[DFT (PBE)] barium lead hafnium oxide (BaPbHf2O6) (P4/mmm, #123), ε_biax = -2.4% in the (001) plane: volume per atom = 14.2 Å^3/atom
[PET-OMat-S (machine-learned potential)] Co4N (tetracobalt nitride) (P-43m, #215): formation energy from the elements = 0.26 eV per atom
[r2SCAN meta-GGA] ScNbCS (R3m), -2.4% uniaxial strain along [0001]: density of states within about 0.2 eV of the Fermi energy = 0.272 states/eV per atom, Fermi velocity averaged over the Fermi surface = 3.472 10⁵ m/s, energy relative to the unstrained structure = 6.846 meV/atom, applied uniaxial stress (σ > 0 for tension) = -5.986 GPa
[r2SCAN meta-GGA] SnSiGe2 (P3m1), -2.4% uniaxial strain along [11-20] (remark: without LO-TO splitting): highest Γ-point phonon frequency = 387 cm⁻¹
[RPBE] cubic strontium stannate (Pm-3m, #221) (remark: doubtful: it includes the strain energy of another functional's geometry): formation energy from the elements = -1.98 eV per atom
[r2SCAN meta-GGA] Pb2ZrTiO6 (Fm-3m): formation energy from the elements = -2.64 eV per atom
[WC] beta-lithium arsenate, ε_biax = +1.5% in the (001) plane: computed VBM–CBM gap = 4.05 eV
[DFT (PBE)] MnTi2O4 (Imm2): computed VBM–CBM gap = 0.00 eV
[HSE06 hybrid DFT] bismuth indium bromide (BiInBr6), sheet, under an in-plane biaxial strain of +1.2%: ionization potential = 7.79 eV
[DFT (PBE)] ordered ZnS0.5Se0.5 (P6_3mc, #186), +3% biaxial strain in (0001), no Poisson relaxation: lowest optical phonon frequency at Γ (imaginary shown as negative) = 44.72 cm⁻¹
[GFN1-xTB (tight binding)] Al1 B3 N2 P2 (Cm, #8): B0 = 163 GPa
[DFT (PBEsol)] Zn5STe4 (R3m): ρ = 5.519 g cm⁻³, mean nearest-neighbour distance = 2.533 Å, a-axis length = 4.201 Å, lattice constant c = 51.34 Å, ⟨dNN⟩ (Zn site, 4-fold coordination) = 2.573 Å
[DFT (PBEsol)] strontium hafnium lead oxide (Sr2HfPbO6) (Fm-3m, #225): lowest optical phonon frequency at Γ (imaginary shown as negative) = -186.2 cm⁻¹, mean clamped-ion dielectric constant = 4.726, n_avg (long-wavelength limit, mean over directions) = 2.174, Δn (ne − no) = 0.000
[HSE06@PBE] B6 Ba2 Mg1 O12 (R-3, #148), P = 4.5 GPa: computed VBM–CBM gap = 7.36 eV; vs lab value: B6 Ba2 Mg1 O12 (R-3) at ambient pressure: optical gap = 6.97 eV (single crystal, UV transmission cut-off)
[DFT-LDA] C1 Hf1 Pb1 Sn1 (R3m, #160): volume per atom = 22.1 Å^3/atom
[DFT-LDA] ordered Zr0.75Hf0.25O2 (P4/mmm, #123), P = 6 GPa (remark: doubtful): harmonic mean of the directional hole effective masses = 0.708 m_0
[DFT (PBE)] sodium copper iodide (NaCuI2) (P4/mmm, #123): volume per atom = 28.5 Å^3/atom
[DFT (PBE)] Cl1 I1 K1 Na1 (R3m, #160), P = 2 GPa: a-axis length = 4.381 Å, lattice constant c = 21.92 Å, ρ = 3.069 g cm⁻³, mean nearest-neighbour distance = 3.009 Å, ⟨dNN⟩ (K site, 6-fold coordination) = 3.239 Å
[PET-OMat-S (machine-learned potential)] Sc2GaBi3 (P-6m2): volume per atom = 28.9 Å^3/atom
[r2SCAN meta-GGA] calcite-type gallium borate (R-3c, #167): computed min. direct gap = 4.976 eV
[r2SCAN meta-GGA] ordered CdSe0.5S0.5 (Pmn2_1, #31), +1.5% biaxial strain in (001), no Poisson relaxation: electron band mass = 0.12 m_0
[PBE+D3(BJ)] tantalum platinum telluride (TaPtTe4) (P2/m, #10): formation energy from the elements = -0.21 eV per atom
[SCAN] scandium gallium aluminum nitride (Sc3Ga2Al3N8) (Cm, #8): harmonic mean of the directional hole effective masses = 0.480 m_0
[LAK] NbWS2Te2 (P-6m2), +0.75% shear strain between [11-20] and [0001]: density of states within about 0.2 eV of the Fermi energy = 0.784 states/eV per atom
[DFT (PBEsol)] AlN (aluminum nitride), +3% [11-20] uniaxial strain: electron band mass = 0.29 m_0
[GFN1-xTB (tight binding)] Co4GeSi3 (R3), at 3 GPa: volume per atom = 11.4 Å^3/atom
[r2SCAN meta-GGA] cobalt niobium oxide (Co3Nb2O8) (C2/c, #15): magnetization M = 0.00 μB per atom
[DFT (PBE)] Fe3Rh20B6 (Fm-3m): volume per atom = 12.4 Å^3/atom
[DFT-LDA] Sr3ZrTi2O9 (P-3m1), +3% uniaxial strain along [0001], other dimensions held: mean nearest-neighbour distance = 2.112 Å, d_min(Sr–first shell) = 2.729 Å, d_max from Sr to its first coordination shell = 3.006 Å
[DFT (PBEsol)] B11 TiAg (P4/nmm, #129): product of resistivity and electron mean free path along the c direction = 18.65 10⁻¹⁶ Ω m²
[AM05] As1 In3 P1 Sb1 (Imm2, #44), +1.5% biaxial strain in (001), no Poisson relaxation: energy relative to the unstrained structure = 4.377 meV/atom, mean in-plane stress (negative in compression) = 1.607 GPa
[SevenNet-0 (machine-learned potential)] Hf1 O8 Si1 Sn2 (Pmmm, #47), ε_biax = -1% in the (001) plane: energy relative to the unstrained structure = 4.141 meV/atom, mean in-plane stress (negative in compression) = -5.894 GPa